With DFT-PBEsol, we obtain for P_As (site 1 of 2) in Al2Ga2As3Sb (space group C2, no. 5) (1 of 12 replaced) a calculated widest band gap in the vicinity of the Fermi level of 0.776 eV and a calculated E_LUMO − E_HOMO of 0.776 eV.
Calculations on TaVO5 (space group Pnma) with SCAN yield a calculated widest band gap in the vicinity of the Fermi level of 2.445 eV and a calculated E_LUMO − E_HOMO of 2.445 eV.
Experimentally, MgAl2S4 (Pnma) has an optical gap of 4.33 eV (at 13 K, by optical absorption, on a single crystal). Calculations on a neutral Mg vacancy in MgAl2S4 (space group Fd-3m) (28-atom cell) with LAK yield a calculated widest band gap in the vicinity of the Fermi level of 2.333 eV and a calculated E_LUMO − E_HOMO of 0.000 eV.
With DFT-PBEsol, we obtain for InAl7N8 (space group P3m1) a calculated widest band gap in the vicinity of the Fermi level of 1.416 eV and a calculated E_LUMO − E_HOMO of 1.416 eV.
With rVV10, we obtain for Pb_Sb (site 1 of 2) in Bi2Sb2STe5 (space group Cm, no. 8) (1 of 6 replaced) a calculated widest band gap in the vicinity of the Fermi level of 0.221 eV and a calculated E_LUMO − E_HOMO of 0.000 eV.
Calculations on α-Ge3N4 with DFT-HSE06 yield a calculated widest band gap in the vicinity of the Fermi level of 4.050 eV and a calculated E_LUMO − E_HOMO of 4.050 eV.
As measured, Ba0.5Sr0.5TiO3 (alloy, Pm-3m) has an optical gap of 3.96 eV (film). Calculations on Vac_Ti× (5-fold site) in Ti2SrBaO6 (space group P4mm, no. 99) (30-atom host supercell) with DFT-HSE06 yield a calculated widest band gap in the vicinity of the Fermi level of 0.900 eV, a calculated E_LUMO − E_HOMO of 0.000 eV, a total spin moment ms of the cell of 4 μ_B and a highest spin magnetic moment among all atomic sites of 0.747 μ_B.
Calculations on Vac_P× (next to 3 Al and 1 In) in AlIn2P3 (space group P3m1, no. 156) (24-atom host supercell) with DFT-HSE06 yield a calculated widest band gap in the vicinity of the Fermi level of 0.504 eV and a calculated E_LUMO − E_HOMO of 0.000 eV.